Within r2SCAN+rVV10, ZrTaSnS6 in Cm is found to have an incompressibility of 37 GPa.

Within r2SCAN, LiFeBr2I2 in C2 (+0.75% (001) biaxial strain) is found to have a largest local magnetic moment (spin contribution) of 3.803 μB, a total energy per atom referenced to zero strain of 0.194 meV per atom and an average in-plane stress (tensile positive) of 0.112 GPa.

Ag4In4S6TeSe in P1 was studied in r2SCAN, where its volume per atom equals 26.0 Å³/atom.

Within r2SCAN, Hf3Nb3Pt2 in Pmm2 (lattice fixed to that of Ta3Nb3Pt2) is found to have a mean density of states in a window of roughly ±0.2 eV centred on E_F of 0.554 states/eV per atom, a VRH shear modulus G of 105.2 GPa, an isotropic Young's modulus in the Voigt–Reuss–Hill (VRH) scheme of 274.7 GPa, a Hill-averaged Poisson ratio of 0.306, a longitudinal wave velocity of the polycrystalline aggregate of 5.094 km s⁻¹ and a S-wave velocity of the polycrystalline material of 2.694 km s⁻¹.

Within WC, Cu4InSn2Sb in I4/mmm (remark: doubtful: it includes the strain energy of another functional's geometry) is found to have a heat of formation of 0.28 eV per atom.

LaCmBr3Cl3 in P-6 was studied in r2SCAN50, where its net magnetic moment μ equals 0.88 μB per atom.

Within ωB97X, Cu3AgZn2Si2Te8 in C2 (+0.5% (010) biaxial strain) is found to have an onset energy of strong light absorption (abs. coeff. 10/μm) of 5.457 eV, a reflectance R at λ = 589 nm of 16.52 %, a n at 589 nm of 2.370, a k (589 nm) of 0.000, a n at 193 nm of 3.079 and a k (193 nm) of 0.917.

HfAl2F8 in C2/m was studied in PBEsol, where its volume per atom equals 13.6 Å³/atom.

Within PET-OMat-S (machine-learned potential), Zr5Rh4Co in P4/mmm is found to have an incompressibility of 155 GPa.

Within r2SCAN+rVV10, huanzalaite (magnesium tungstate) (remark: doubtful: it includes the strain energy of another functional's geometry) is found to have a heat of formation of -2.69 eV per atom. As measured, it has a formation enthalpy of -366.3 kcal/mol (298 K).

Li2HgSnSSe3 in Cm was studied in PBEsol, where its volume per atom equals 25.0 Å³/atom.

CsK2TlCl4 in P2/m (+0.5% (010) biaxial strain) was studied in r2SCAN, where its calculated bandgap energy equals 4.49 eV.

Within DD-RSH-CAM+SOC, C8H6Br4 in P-1 is found to have a calculated smallest valence-to-conduction band gap at the same k-point of 5.819 eV.

PdPt3Si4 in P-1 (uniaxially strained by -4.5% along [100], zero transverse strain) was studied in HISS+SOC, where its calculated bandgap energy equals 0.00 eV.

Fe6Co2Pt3Ni in Amm2 (+2.25% (100) biaxial strain) was studied in PBEsol (remark: doubtful), where its total energy per atom referenced to zero strain equals 6.284 meV per atom.

La5ScSb6 in C2/m was studied in optB88-vdW, where its calculated bandgap energy equals 0.00 eV.

Within HSE06+D3, C9H9NO2 in P-1 (-1.2% (001) biaxial strain) is found to have a calculated smallest valence-to-conduction band gap at the same k-point of 4.086 eV, a total energy per atom referenced to zero strain of 0.273 meV per atom and an average in-plane stress (tensile positive) of -0.325 GPa.

Within PBEsol, VCo2PdN in P4/mmm is found to have a net magnetic moment μ of 0.31 μB per atom.

ScPt2Au in P4/mmm was studied in PBEsol, where its mean density of states in a window of roughly ±0.2 eV centred on E_F equals 0.099 states/eV per atom.

Within LDA, CrMn2Pt in Fm-3m (remark: doubtful) is found to have a volume per atom of 12.4 Å³/atom.

Within r2SCAN+rVV10, Ti4SeTe7 in P3m1 is found to have a heat of formation of -0.78 eV per atom.

YRhH6 in R-3m (-3% uniaxial strain parallel to [0001]) was studied in r2SCAN, where its volume per atom equals 8.1 Å³/atom.

Within r2SCAN, Co2NiGa3 in P4/mmm (-1.5% biaxial strain parallel to (001), zero out-of-plane strain) is found to have a mean nearest-neighbour (NN) spacing of 2.448 Å, a distance from gallium to the closest atom in its first coordination shell of 2.439 Å and a maximum first-shell bond length around gallium of 3.100 Å.

Within r2SCANh, α-tetrathiafulvalene (C6H4S4) in P21/c is found to have a calculated smallest valence-to-conduction band gap at the same k-point of 2.067 eV.

Within HSE06+D3, skippenite (Bi2Se2Te) in R-3m is found to have a calculated bandgap energy of 1.36 eV. As measured, Bi2Se2Te (alloy, R-3m) has a band gap of 0.25 eV (ARPES at 10-80 K).

Within HSEsol, Nb9AsO25 in P4/n (uniaxially strained by +3% along [110], zero transverse strain) is found to have a calculated bandgap energy of 3.59 eV.

NiPd4Se in C2/m was studied in r2SCAN, where its mean density of states in a window of roughly ±0.2 eV centred on E_F equals 0.874 states/eV per atom.

Within optB88-vdW, IrBiTe in Pmn21 is found to have a heat of formation of -0.06 eV per atom.

Co6GaAl5 in Cmmm (+1% (001) biaxial strain) was studied in PBEsol, where its mean density of states in a window of roughly ±0.4 eV centred on E_F equals 0.524 states/eV per atom, its total energy per atom referenced to zero strain equals 2.360 meV per atom and its average in-plane stress (tensile positive) equals 3.170 GPa.

AuAgCl6 in P312 (+2.25% biaxial strain parallel to (0001), zero out-of-plane strain) was studied in PBEsol0, where its calculated bandgap energy equals 1.85 eV.

Within PET-OMat-S (machine-learned potential), Co4In3Sn3 in P2/c is found to have an incompressibility of 104 GPa.

Within HSE06, CaB2Se4 in I4/m (lattice fixed to that of CaB2S4) is found to have a calculated bandgap energy of 2.43 eV.